Calculated properties

Formula; Space group; Case; Method; Remark; Result; experimental value
beta-LiAl; Fd-3m; -; RPBE; -; "density of states within about 0.2 eV of the Fermi energy 0.182 states/eV per atom; mean magnitude of the group velocity on the Fermi surface 5.435 10⁵ m/s"; -
hafnium niobium oxide (HfNbO4); R-3m, #166; (0001) plane strained biaxially by -3%; PBEsol; -; "density of states within about 0.2 eV of the Fermi energy 0.747 states/eV per atom; strain energy Es 17.10 meV per atom; mean in-plane stress (negative in compression) -9.969 GPa"; -
niobium tantalum silicide (NbTaSi2); P4/mmm, #123; -; r²SCAN; -; "density of states within about 0.2 eV of the Fermi energy 0.586 states/eV per atom; mean magnitude of the group velocity on the Fermi surface 5.956 10⁵ m/s; Hill-averaged shear modulus GH 73.47 GPa; Hill-averaged Young's modulus 191.5 GPa; single-crystal elastic constant C11 257.1 GPa; single-crystal elastic constant C12 180.2 GPa"; -
gold chromium ruthenium oxide (AuCr2RuO4); C2/m, #12; -; PBE; not the ground state; "density of states within about 0.2 eV of the Fermi energy 0.503 states/eV per atom; spin polarization around the Fermi energy -63.94 %; highest spin magnetic moment among all atomic sites 2.360 μ_B"; -
cobalt nickel silicide (CoNiSi2); Pmm2, #25; applied [001]–[010] shear of +1.5%; PBE; -; "density of states within about 0.2 eV of the Fermi energy 0.371 states/eV per atom; mean magnitude of the group velocity on the Fermi surface 3.922 10⁵ m/s; spin polarization around the Fermi energy -30.16 %; highest spin magnetic moment among all atomic sites 0.351 μ_B; strain energy Es 1.095 meV per atom; shear component of the stress tensor 2.026 GPa"; -
PtMoSe2Te2; Pm, #6; -; rev-vdW-DF2; -; density of states within about 0.2 eV of the Fermi energy 0.681 states/eV per atom; -
vanadium hydride (V2H); C2/m, #12; (001) in-plane biaxial strain of +3%, no out-of-plane cell relaxation; PBE; -; "density of states within about 0.2 eV of the Fermi energy 0.771 states/eV per atom; mean magnitude of the group velocity on the Fermi surface 3.159 10⁵ m/s; strain energy Es 20.11 meV per atom; mean in-plane stress (negative in compression) 11.01 GPa"; -
CoAgB2; Amm2; -; PBE; -; "density of states within about 0.2 eV of the Fermi energy 0.438 states/eV per atom; mean magnitude of the group velocity on the Fermi surface 2.838 10⁵ m/s"; -
In2NAs; P-4m2, #115; fixed In2NP cell; PBE; doubtful; density of states within about 0.2 eV of the Fermi energy 0.124 states/eV per atom; -
LiGaSSe; P3m1, #156; (0001) plane strained biaxially by +1%; LDA; -; "density of states within about 0.2 eV of the Fermi energy 0.193 states/eV per atom; strain energy Es 0.944 meV per atom; mean in-plane stress (negative in compression) 0.755 GPa"; -
orthorhombic PtSi; Pnma, #62; +2% [001] uniaxial strain; revPBE; -; "density of states within about 0.2 eV of the Fermi energy 0.268 states/eV per atom; strain energy Es 3.493 meV per atom; uniaxial tensile stress (negative in compression) 3.252 GPa"; -
VSnAs2Cl2; P2/m, #10; at 1.5 GPa; rVV10; -; "density of states within about 0.2 eV of the Fermi energy 0.546 states/eV per atom; spin polarization around the Fermi energy 39.90 %; highest spin magnetic moment among all atomic sites 0.774 μ_B"; -
lead germanide (PbGe); P-3m1, #164; -; WC; -; "density of states within about 0.2 eV of the Fermi energy 0.552 states/eV per atom; mean magnitude of the group velocity on the Fermi surface 7.283 10⁵ m/s"; -
Bi2Pd; I4/mmm; -1.2% biaxial strain in the (001) plane; LDA; -; "density of states within about 0.2 eV of the Fermi energy 0.401 states/eV per atom; mean magnitude of the group velocity on the Fermi surface 9.012 10⁵ m/s; strain energy Es 2.778 meV per atom; mean in-plane stress (negative in compression) -1.439 GPa"; -
NiO; Fm-3m; -0.75% biaxial strain in the (001) plane; LDA (VWN); not the ground state; "density of states within about 0.2 eV of the Fermi energy 0.946 states/eV per atom; mean magnitude of the group velocity on the Fermi surface 4.127 10⁵ m/s; highest spin magnetic moment among all atomic sites 0.000 μ_B"; unstrained NiO (Fm-3m): ordered moment = 1.698 μB (for Ni, 300 K, neutron powder diffraction)
hcp Co; -; -; revPBE; -; "density of states within about 0.2 eV of the Fermi energy 0.905 states/eV per atom; spin polarization around the Fermi energy -66.21 %; highest spin magnetic moment among all atomic sites 1.729 μ_B"; ordered moment = 1.71 μB (powder, for Co)